DFT results

1. C10H14O4Pt [P-1], +0.5% biaxial strain in the (001) plane: r2SCAN+rVV10 elastic strain energy 0.051 meV/atom, average in-plane stress (σ_xx + σ_yy)/2 (tensile > 0) 0.153 GPa
2. Ba2TlNbO6 [R-3], +1.6% uniaxial strain along [0001]: GGA-PBEsol conduction-band effective mass 0.36 m_e
3. monoclinic In6AgNi2Pd [Pm]: GGA-PBEsol mean atomic volume 19.0 Å³ per atom
4. monoclinic Sn3Eu4S2Te5 [Cm]: GGA-PBEsol theoretical bandgap 0.00 eV
5. monoclinic C6HBr2N3O6 [C2], at 1.5 GPa: HSE06+D3(BJ) frequency of the lowest Γ-point optical mode (negative values denote imaginary frequencies) 46.77 cm-1
6. CsIBr2 [P63/mmc]: WC mean atomic volume 58.2 Å³ per atom
7. cubic MgNiAs [F-43m]: HSE theoretical bandgap 0.00 eV
8. rhombohedral ordered CdS0.2Se0.2Te0.6 [R3m], +4.5% biaxial strain in the (0001) plane: HSE ε_⊥ (normal to the (0001) plane) -3.349 %
9. Pb4ZnSeTe4 [R3m]: DFT-LDA (remark: doubtful: the gap is so narrow that the bands may be inverted) harmonic average of the effective mass of holes over crystal directions 0.236 m_e
10. perovskite NbSrNO2: r²SCAN polycrystalline shear wave velocity 4.577 km/s, Debye characteristic temperature from elastic data 641.8 K
11. rhombohedral Lu2GeSe [R-3m]: r²SCAN formation energy per atom -1.49 eV/atom
12. CaPt2As [I-42d]: r²SCAN formation energy per atom -0.65 eV/atom
13. tetragonal MnV7 [I4/mmm]: HSE (remark: without LO-TO splitting) highest Γ-point phonon frequency 315 cm-1
14. orthorhombic ordered SnMgTe0.75Se1.25 [Cmm2]: rev-vdW-DF2 mean atomic volume 30.8 Å³ per atom
15. orthorhombic Bi2S2Te [Immm]: HSE theoretical bandgap 1.20 eV
16. hexagonal TiTe2 (titanium ditelluride) [P6_3/mmc]: HSE03 theoretical bandgap 0.00 eV [measured: TiTe2 (P-3m1): band gap = 0 eV (metallic, no gap)]
17. Sc4P2SbAsO16 [Immm], -1.2% uniaxial strain along [010]: HSE energy at which optical absorption first reaches 10 per micrometre 5.933 eV, optical reflectivity at a wavelength of 589 nm 10.85 %, index of refraction n for 589 nm light 1.982, extinction coefficient k at 589 nm 0.000, index of refraction n for 193 nm light 2.556, extinction coefficient k at 193 nm 0.257
18. orthorhombic CoNb15 [Cmmm], +1.6% uniaxial strain along [010], other dimensions held: HSE N(E) within ~0.4 eV of E_F 0.977 states/eV per atom
19. CdBr2 (cadmium bromide), ultrathin sheet: r²SCAN (remark: doubtful) harmonic average of the effective mass of holes over crystal directions 0.972 m_e
20. monoclinic InCd2AgSe4 [Cm]: M11 theoretical lowest direct band-gap energy E_dir 5.233 eV
21. monoclinic InZn2AgSe4 [Pm]: GGA-PBEsol formation energy per atom -0.48 eV/atom
22. trigonal CdHgMgTe3 [P3m1]: GGA-PBEsol conduction-band effective mass 0.04 m_e
23. MgGe2O5 [P-1]: vdW-DF2 theoretical bandgap 2.63 eV
24. TiAg2Al [P4/mmm]: r²SCAN formation energy per atom -0.03 eV/atom